C15 LaNi2 (space group Fd-3m), -4.5% biaxial strain in the (001) plane; PET-OMAD-S (machine-learned potential) (remark: without LO-TO splitting); highest Γ-point phonon frequency: 271 cm^-1
Cs2AgBiCl6 (space group Fm-3m), on the lattice of Cs2AgInCl6; r²SCAN (remark: without LO-TO splitting); highest Γ-point phonon frequency: 314 cm^-1 [experimental value: unstrained Cs2AgBiCl6 (Fm-3m): highest zone-centre phonon = 282 cm⁻¹ (powder, Raman)]
NiAg (space group No. 187); LDA (remark: without LO-TO splitting); highest Γ-point phonon frequency: 255 cm^-1
PtAl₂ (space group No. 139), (001) biaxial strain, ε = -2%; r²SCAN (remark: without LO-TO splitting); highest Γ-point phonon frequency: 439 cm^-1
In₄Se₃S (space group No. 156); r²SCAN+rVV10 (remark: without LO-TO splitting); highest Γ-point phonon frequency: 267 cm^-1
elpasolite Cs2LiYCl6 (space group Fm-3m), -1% uniaxial strain along [110]; r²SCAN (remark: without LO-TO splitting); highest Γ-point phonon frequency: 282 cm^-1
Ru₂SnSeS₂ (space group No. 7); SevenNet-0+D3(BJ) (machine-learned potential) (remark: without LO-TO splitting); highest Γ-point phonon frequency: 374 cm^-1
ZrSi₂N₄ (space group No. 160), (0001) biaxial strain, ε = +2.4%; GGA-PBEsol (remark: without LO-TO splitting); highest Γ-point phonon frequency: 921 cm^-1
cubic V₃Si, lattice parameters set to V₃Ge values; PET-OMAD-S (machine-learned potential) (remark: without LO-TO splitting); highest Γ-point phonon frequency: 329 cm^-1
Nb₂VRe (space group No. 10), uniaxial [010] strain of +1%; PET-OMat-S (machine-learned potential) (remark: without LO-TO splitting); highest Γ-point phonon frequency: 281 cm^-1
tetragonal PtS, +1.8% shear deformation between [110] and [001]; PET-OMAD-S (machine-learned potential) (remark: without LO-TO splitting); highest Γ-point phonon frequency: 462 cm^-1
K₂Te (space group No. 225), +5.4% shear deformation between [001] and [110]; GGA-PBE (remark: without LO-TO splitting); highest Γ-point phonon frequency: 108 cm^-1
SmMn2Si2 (space group I4/mmm); GGA-PBEsol (remark: without LO-TO splitting); highest Γ-point phonon frequency: 390 cm^-1
WC-type WN, uniaxial [112̄0] strain of +0.75%; GGA-PBE (remark: without LO-TO splitting); highest Γ-point phonon frequency: 461 cm^-1
InGa₃Al₂N₆ (space group No. 115), (110) biaxial strain, ε = -0.75%; GGA-PBE (remark: without LO-TO splitting); highest Γ-point phonon frequency: 753 cm^-1
tetragonal SiS₂ (space group No. 122), uniaxial [100] strain of -3%; r²SCAN (remark: without LO-TO splitting); highest Γ-point phonon frequency: 548 cm^-1 [experimental value: unstrained SiS2 (bulk chain structure of edge-sharing tetrahedra, Ibam): highest zone-centre phonon = 630 cm⁻¹ (Raman)]